Simulation summary

## rhombohedral C2 Hf1 N3 Ti4 (R3m), +1% biaxial strain parallel to (0001)
DFT (r2SCAN) results
theoretical bandgap energy: 0.00 eV

## rhombohedral C7 Nb3 Ta4 (R-3m)
PET-MAD-S 1.6 (machine-learned potential) results
min. optical phonon freq. at Γ (imag. as negative): 62.19 cm⁻¹

## cubic C1 Ge7 (P-43m)
DFT-PBE results
DOS near E_F (about ±0.2 eV): 0.092 states/eV per atom

## tetragonal O6 Pb2 Ti1 Zr1 (P4/mmm)
r2SCAN+rVV10 results
theoretical lowest direct band-gap energy E_dir: 2.007 eV

## trigonal ordered Al0.5In0.5N (P3m1)
DFT-PBEsol results
remark: doubtful
average high-frequency dielectric constant: 6.657
directionally averaged long-wavelength refractive index: 2.580

## orthorhombic O3 Pb1 Zr1 (Amm2), (001) plane strained biaxially by -3%, remaining dimensions unchanged
PET-OMat-S (machine-learned potential) results
strain-induced change in total energy: 28.63 meV/atom
mean biaxial stress (tension positive): -10.88 GPa

## Fe2Ni (I4/mmm), started as Fmmm
MEAM (force field) results
V/N: 11.6 Å³/atom

## hexagonal ordered GaSe0.5S0.5 (P-6m2), uniaxial [1-100] strain of -1%
HSE06@PBE results
theoretical bandgap energy: 1.91 eV

## tetragonal As2 Ba1 Co2 (I4/mmm)
DFT-PBEsol results
DOS near E_F (about ±0.2 eV): 0.856 states/eV per atom
spin polarization around the Fermi energy: 27.97 %
largest atomic spin magnetic moment: 0.369 μB

## hcp Ag (P63/mmc)
LAK results
DOS near E_F (about ±0.2 eV): 0.269 states/eV per atom
mean Fermi speed: 13.47 10⁵ m/s

## antiperovskite Ca3SnO, +1.2% shear, axes [001] and [110]
DFT-PBEsol results
average nearest-neighbour interatomic distance: 2.581 Å
distance from tin to the closest atom in its first coordination shell: 3.360 Å
distance from Sn to its farthest first-shell neighbor: 3.389 Å

## orthorhombic Nb2 O8 Ti1 V1 (Pmmm), +3% biaxial strain parallel to (001)
MACE-MPA-0 (machine-learned potential) results
strain-induced change in total energy: 24.20 meV/atom
mean biaxial stress (tension positive): 10.55 GPa

## monoclinic Pd1 Si6 Sr2 Zn1 (Cm)
revPBE results
DOS near E_F (about ±0.2 eV): 0.250 states/eV per atom

## rhombohedral Mo1 Se1 Te1 (R3m), +2.4% biaxial strain parallel to (0001)
PET-OMat-S+D3(BJ) (machine-learned potential) results
V/N: 22.4 Å³/atom

## monoclinic Bi2 Rh1 (P21/c), -3% biaxial strain parallel to (001)
SevenNet-0 (machine-learned potential) results
V/N: 25.1 Å³/atom
measured: unstrained Bi2 Rh1 (P21/c): volume 24.14 Å³/atom (diffraction)

## orthorhombic C1 Ge1 Pb1 Sn1 (Pmm2)
DFT-PBE results
DOS near E_F (about ±0.2 eV): 0.346 states/eV per atom
mean Fermi speed: 6.331 10⁵ m/s